rutile TiO2 (P42/mnm), Ta on Ti's site
functional: r2SCAN with HSE06 band edges
remark: further charges may be stable
emission width at 300 K (hole capture at charge 0): 0.56 eV

double perovskite Ba2CaMoO6, missing O atom
functional: r2SCAN with HSE06 band edges
remark: further charges may be stable; The perfect crystal gains by a distortion that a defect or a carrier set off in another calculation, so it is probably unstable at 0 K, and these numbers are for the undistorted form
zero phonon line (hole capture at charge +1): 2.63 eV
relaxation energy (hole capture at charge +1): 0.79 eV
mean phonon energy (hole capture at charge +1): 80 meV
lower bound on the Huang Rhys factor (hole capture at charge +1): 9.9
classical barrier to nonradiative capture (hole capture at charge +1): 1.07 eV
emission peak if radiative (hole capture at charge +1): 1.84 eV

IrS2 (Pnma), interstitial H
functional: r2SCAN with HSE06 band edges
transition level above valence band (+1/-1): 0.77 eV
transition level below conduction band (+1/-1): 0.36 eV

CaF2 (Fm-3m), (331) surface, ending in F over Ca, from the bulk band edges
functional: r2SCAN
ionization energy: 7.94 eV
measured: CaF2 (Fm-3m): ionisation energy = 11.96 eV (printed as work function, counted from valence band top)

Cd4TeSe3 (P-43m), neutral Cd vacancy, Cd-rich
functional: r2SCAN+rVV10
change of net moment: 0.0 μB

Zn3BeTe4 (I-42m, tetragonal), Zn interstitial, in the growth environment that most promotes this defect
functional: r2SCAN+rVV10 with HSE06 band edges
remark: further charges may be stable
formation energy with Fermi level in mid gap: 3.02 eV

ordered Hf0.5Zr0.5O2 (Pc, monoclinic), oxygen–zirconium divacancy, ordered alloy
functional: HSE06
remark: the host may rearrange around v_O–v_Zr(+1)
net spin moment (charge +1): 1 μB

Ba2Si3O8 (P21/c, monoclinic), K-for-Ba substitution, 4e site (0.08, 0.23, 0.11)
functional: r2SCAN with HSE06 band edges
remark: further charges may be stable
transition level above valence band (0/-1): 1.81 eV
transition level below conduction band (0/-1): 4.49 eV

Cr3Si (Pm-3n), (111) surface, ending in Si over 3 Cr and, on the other side, ending in 3 Cr over Si
functional: r2SCAN
mean surface energy: 2.49 J/m²
mean tensile surface stress averaged over directions: -1.2 N/m

Sr3Cu2O5 (Immm, orthorhombic), (110) surface plane, outermost layer 2 O, subsurface Sr3Cu2O3, from the bulk band edges
functional: r2SCAN
electron affinity: 4.36 eV

perovskite CaSnO3
functional: r2SCAN
volume: 12.4 Å³ per atom
measured: volume = 12.42 Å³/atom (diffraction)

Sc2RuAu (P4/mmm, tetragonal), v_{Sc} migration, path: the easiest
functional: r2SCAN on a learned potential's paths
migration barrier: 0.99 eV